DFT results

crystal, space group, system, theory, remark, result, measured
Y4CoPd, C2/c, "(010) slab, slab thickness = 13.1 Å", DFT (r2SCAN), -, electronic density of states near the Fermi level (within about 0.2 eV) 1.136 states/eV per atom, -
A-type Tb2O3, -, "(0001) slab, slab thickness = 5.8 Å", rMS-RPBEl, -, electronic density of states near the Fermi level (within about 0.2 eV) 2.066 states/eV per atom; electron spin polarization in an energy window around E_F -100 %; maximum local spin moment 5.810 μ_B, -
CaScNi2Al4, Amm2, "Y substitutional on Ca (YCa), 1-in-4 replacement", PET-OMat-S (machine-learned potential), -, ΔE_sub -0.81 eV, -
Hf4TaN4, I4/m, "(100) surface, 14.0 Å film", DFT (r2SCAN), -, electronic density of states near the Fermi level (within about 0.2 eV) 0.342 states/eV per atom, -
zircon-type ScVO4, -, "Pd substitutional on vanadium (Pd_{V}), 1-in-8 replacement", DD-r2SCANH, doubtful, calculated largest E_g near the Fermi energy 2.567 eV, "undoped ScVO4 (I41/amd): optical gap 3.49 eV (77 K, lowest band of the luminescence excitation spectrum)"
KMg4Sb3, P4/mmm, "neutral Sb on the Mg site (SbMg), 32-atom host supercell", DFT (r2SCAN), -, average nearest-neighbor outward relaxation at the defect site 0.068 Å; maximum host-atom displacement Δr_max 0.310 Å, -
Ti7Nb3, C2/m, "(100) slab, slab thickness = 13.0 Å", DFT-PBEsol, -, electronic density of states near the Fermi level (within about 0.2 eV) 1.651 states/eV per atom, -
CsCl-type CaHg, Pm-3m, "(110) surface, 7.9 Å film", rev-vdW-DF2, -, γ_surf 0.73 J m-2, -
InBi, P4/nmm, "As substitutional on Bi (AsBi), 1-in-16 replacement", DFT-PBEsol, -, electronic density of states near the Fermi level (within about 0.4 eV) 0.353 states/eV per atom, -
CdHgS2, Pna21, "(100) slab, slab thickness = 14.3 Å", hybrid DFT (HSE06), -, γ_surf 0.27 J m-2, -
Hf5Ti5Ge6, Amm2, "neutral Hf vacancy (next to 5 Ge, 5 Hf and 5 Ti), 32-atom cell, from the pure elements", hybrid DFT (HSE06), doubtful: it includes the strain energy of another functional's geometry, formation enthalpy 3.44 eV, -
In2Al2P3As, P3m1, "(11-20) slab, slab thickness = 8.1 Å", DFT (r2SCAN), -, conduction band minimum below the vacuum level 3.60 eV, -